GW (G₀W₀@PBE) predicts that cubic perovskite BaTiO3 has a calculated energy gap of 3.05 eV. In the lab, it shows a band gap of 3.41 eV (thermal gap from high-temperature equilibrium conductivity (above 600 C), conductivity minimum vs PO2).
r²SCAN+D3(BJ) gives α-quartz SiO2 (P3221) a calculated energy gap of 6.31 eV. In the lab, it shows a band gap of 9.0 eV (quartz, approximate).
GGA-PBEsol gives monoclinic Hg8Se2Te3S3 (Pm) a calculated energy gap of 0.00 eV.
HSE06+D3(BJ) gives monoclinic TiSiN2O (Cc) ((001) plane strained biaxially by -1.2%) a calculated energy gap of 3.90 eV.
GW (G₀W₀@PBEsol) gives monoclinic Cs2AlGaS4 (C2) ((001) plane strained biaxially by -1.2%) a calculated energy gap of 5.00 eV.
HSE06@PBE gives Cd7ZnS8 (P3m1) (+1.6% biaxial strain in the (11-20) plane) a calculated energy gap of 2.04 eV.
r²SCANh gives trigonal Ge5Si (P-3m1) (under biaxial strain of -3% in the (0001) plane, other dimensions fixed) a calculated energy gap of 0.66 eV.
r²SCAN+D3(BJ) predicts that β-BiI (C2/m) (-0.5% biaxial strain in the (100) plane) has a calculated energy gap of 1.03 eV. Experimentally, BiI (C2/m) has a band gap of 0.14 eV (ARPES on cleaved).
DFT-LDA predicts that monoclinic Ga3Al3Sb3Bi2As (Cm) (pressure: 4.5 GPa) has a calculated energy gap of 0.49 eV.
PBE+D3(BJ) gives trigonal ordered In0.75Ga0.25Se (P3m1) (under uniaxial strain of -2.4% in the [1-100] direction) a calculated energy gap of 0.47 eV.
DFT-LDA gives tetragonal RbI3 (I4/mmm) (remark: doubtful: it relaxed to a cell whose proportions differ from the given one's by over 8%) a calculated energy gap of 0.00 eV.
GGA-PBEsol gives trigonal Ti2WN3 (P-3m1) a calculated energy gap of 0.00 eV.
RPBE gives tetragonal ordered Ta0.5Nb0.5Al3 (P4/mmm) a calculated energy gap of 0.00 eV.
GGA-PBE gives tetragonal MnFeNi6 (P4/mmm) ((001) plane strained biaxially by +0.5%) a calculated energy gap of 0.00 eV.
r²SCAN+rVV10 predicts that NiHg4 (Im-3m) (at 6 GPa) has a calculated energy gap of 0.00 eV.
PBE0 predicts that rhombohedral LaScAl2O6 (R32) has a calculated energy gap of 6.34 eV.
GFN1-xTB (tight binding) predicts that orthorhombic TaSi3CGe3 (Pmm2) has a calculated energy gap of 0.00 eV.
GW (G₀W₀@PBE) gives layered hexagonal AlN (P63/mmc) (under uniaxial strain of +1.2% in the [0001] direction) a calculated energy gap of 4.64 eV. In experiments on unstrained AlN (2H, P63mc), the band gap is 6.2 eV (direct).
MS2 predicts that orthorhombic WGeO4 (Cmmm) has a calculated energy gap of 0.00 eV.
GGA-PBE predicts that trigonal TaWC2 (P3m1) (under uniaxial strain of -2.4% in the [1-100] direction) has a calculated energy gap of 0.00 eV.
LAK predicts that NaNdZr2O6 (Fm-3m) (at 20 GPa) has a calculated energy gap of 0.00 eV.
r²SCANh predicts that ZrSi2GeO8 (P-1) (at 12 GPa) has a calculated energy gap of 4.40 eV.
B3LYP gives Ga2AlAs3 (Imm2) (+3% uniaxial strain along [010], other dimensions held) a calculated energy gap of 1.72 eV.
GGA-PBE predicts that hexagonal TaAlN2 (P-6) has a calculated energy gap of 0.00 eV.